PBEsol predicts that GeRu$_{8}$Si$_{7}$ [R3, No. 146] (remark: doubtful: the gap is so narrow that the bands may be inverted) has an electron effective mass of 1.37 m_e. PBEsol gives Tl [P63/mmc] (-0.5% biaxial strain in the (0001) plane) (remark: doubtful: the k-mesh, or the interpolation on it, may be too coarse) a volume of 29.1 Å³/atom. Measurements on unstrained Tl (P63/mmc) find a volume of 28.04 Å³/atom (5 K, diffraction). PBE gives Al$_{2}$FeLa$_{3}$O$_{9}$ [P$\bar{3}$m1, No. 164] (applied [1$\bar{1}$00]–[11$\bar{2}$0] shear of +5.4%) a mean distance to the nearest neighbour of 2.044 Å, a shortest distance from Fe to its first shell of neighbours of 1.973 Å and a longest distance from Fe to its first shell of neighbours of 2.020 Å. PET-MAD-S 1.6 (machine-learned potential) predicts that N$_{4}$TiZr$_{3}$ [P4/mmm, No. 123] (ε$_{biax}$ = +0.75% in the (001) plane) has a lowest optical phonon at the zone centre (negative if imaginary) of 120.5 cm⁻¹. HSE06@PBE gives K$_{6}$Se$_{4}$Zn [P6$_{3}$mc, No. 186] (ε$_{biax}$ = +1.5% in the (0001) plane) a calculated band gap of 2.45 eV. PBE predicts that Co$_{2}$MoRu$_{4}$W [P$\bar{6}$m2, No. 187] (ε$_{biax}$ = +1% in the (0001) plane) has a density of states within about 0.2 eV of the Fermi level of 1.144 states/eV per atom, a spin polarisation near the Fermi level of -2.19 %, a largest spin moment on one atom of 1.375 μB, an energy relative to the unstrained cell of 3.857 meV/atom and a mean in-plane stress, positive in tension of 4.639 GPa. PW91 predicts that LiScNb2O6 [P4/mmm] has a formation energy of -2.59 eV/atom. PBE gives HfTi6N7 [C2/m] (-0.8% uniaxial strain along [001]) a volume of 9.9 Å³/atom. GLLB-SC gives Na$_{2}$O$_{4}$Os [P$\bar{6}$2m, No. 189] (ε$_{biax}$ = -3.6% in the (0001) plane) a calculated smallest direct gap of 1.307 eV. PBE predicts that Fe$_{2}$Ni$_{3}$Pt$_{3}$ [Cmmm, No. 65] (at p = 10 GPa) has a density of states within about 0.2 eV of the Fermi level of 0.830 states/eV per atom, a spin polarisation near the Fermi level of -54.64 % and a largest spin moment on one atom of 3.048 μB. PBE predicts that SiGe9 [Imm2] has a density of 4.804 g/cm³, a mean distance to the nearest neighbour of 2.470 Å, a lattice constant a of 4.058 Å, a lattice constant b of 20.27 Å, a lattice constant c of 5.729 Å and a mean distance from the Si site to its 4 nearest neighbours of 2.445 Å. PBEsol gives Al$_{8}$Mn$_{4}$Zr [I4/mmm, No. 139] (at p = 4 GPa) a volume of 13.5 Å³/atom. PBE+D3(BJ) predicts that C$_{7}$Ge [P$\bar{6}$m2, No. 187] has a density of states within about 0.2 eV of the Fermi level of 0.053 states/eV per atom. PET-MAD-S 1.6+D3(BJ) (machine-learned potential) gives Ba2ZnWO6 [Fm-3m] (-2.4% uniaxial strain along [110]) a volume of 13.1 Å³/atom. When unstrained Ba2ZnWO6 (Fm-3m) is measured, the volume is 13.37 Å³/atom (diffraction). PBE predicts that LiGaAsCl [I212121] (+1% biaxial strain in the (010) plane) has a calculated smallest direct gap of 1.222 eV. HSE03 predicts that siderite (FeCO3) [R-3c] (spins alternating (0001) planes) has a largest spin moment on one atom of 3.521 μB. In the lab, FeCO3 (calcite type, R-3c) shows an ordered moment of 5 μB (for Fe, neutron diffraction). MACE-MPA-0 (machine-learned potential) gives HfO$_{6}$Zr$_{2}$ [P$\bar{3}$m1, No. 164] (at p = 5 GPa) a volume of 11.0 Å³/atom. PBE gives In2PSb [P3m1] (remark: doubtful) an elastic constant C44 of 18.76 GPa, a Poisson's ratio (Hill average) of 0.289, a Vickers hardness (empirical estimate) of 3.310 GPa, a longitudinal speed of sound in a polycrystal of 3.814 km/s, a transverse speed of sound in a polycrystal of 2.079 km/s and an elastic Debye temperature of 219.1 K. HSE06@PBE predicts that Al$_{2}$InP$_{3}$ [P3m1, No. 156] (uniaxial strain ε = +2% along [1$\bar{1}$00]) has a calculated smallest direct gap of 2.420 eV. LDA gives antiperovskite Ca$_{3}$OSn a volume of 21.2 Å³/atom. Experimentally, it has a volume of 22.59 Å³/atom (diffraction). vdW-DF-C09 predicts that GaIn$_{7}$Se$_{7}$Zr [P3m1, No. 156] has a formation energy of -0.39 eV/atom. PET-OMat-S (machine-learned potential) gives Co$_{2}$Cu [I4/mcm, No. 140] a lowest optical phonon at the zone centre (negative if imaginary) of -43.31 cm⁻¹. r2SCAN predicts that B2 CoAl [Pm-3m] has a density of states within about 0.2 eV of the Fermi level of 0.354 states/eV per atom and a mean Fermi velocity of 3.015 10⁵ m/s. MACE-MPA-0 (machine-learned potential) predicts that BiNaO$_{6}$Sr$_{3}$ [R$\bar{3}$c, No. 167] (+2.4% strain along the [1$\bar{1}$00] axis, no transverse cell relaxation) has an energy relative to the unstrained cell of 2.982 meV/atom and a uniaxial stress, positive in tension of 2.385 GPa. r²SCAN+rVV10 gives HfNi$_{6}$Ta [P$\bar{6}$m2, No. 187] a volume of 12.2 Å³/atom. RPBE gives Ta$_{2}$O$_{5}$ (tantalum(V) oxide) [Cmmm, No. 65] (ε$_{biax}$ = -1% in the (100) plane) an energy relative to the unstrained cell of 4.411 meV/atom and a mean in-plane stress, positive in tension of -4.934 GPa. SevenNet-0 (machine-learned potential) predicts that C$_{2}$N$_{3}$TiZr$_{4}$ [I4/mmm, No. 139] has a lowest optical phonon at the zone centre (negative if imaginary) of 93.94 cm⁻¹. PBEsol predicts that Pb6S3Se2Te [P2/m] (-2% uniaxial strain along [100]) has a lattice constant a of 7.277 Å, a lattice constant b of 4.309 Å, a lattice constant c of 10.60 Å, a density of 8.120 g/cm³, a mean distance to the nearest neighbour of 2.997 Å and a shortest distance from S to its first shell of neighbours of 2.992 Å. GLLB-SC predicts that PbGe3Si2N8 [Pm] (-3.6% uniaxial strain along [010]) (remark: doubtful) has a hole mass (harmonic mean over directions) of 1.513 m_e. PBEsol predicts that Zn2SeTe [P2] (+1.2% biaxial strain in the (100) plane) has a calculated smallest direct gap of 0.445 eV. Experiment gives unstrained ZnSe0.5Te0.5 (alloy, F-43m) a band gap of 2.12 eV. HSE06@PBE gives Al$_{2}$CaO$_{6}$Zr [P4/mmm, No. 123] a calculated band gap of 3.66 eV. PET-OMAD-S (machine-learned potential) gives half-Heusler AuMgSn (uniaxial strain ε = -1.2% along [110]) a volume of 21.9 Å³/atom. In the lab, unstrained AuMgSn (F-43m) shows a volume of 21.95 Å³/atom (diffraction).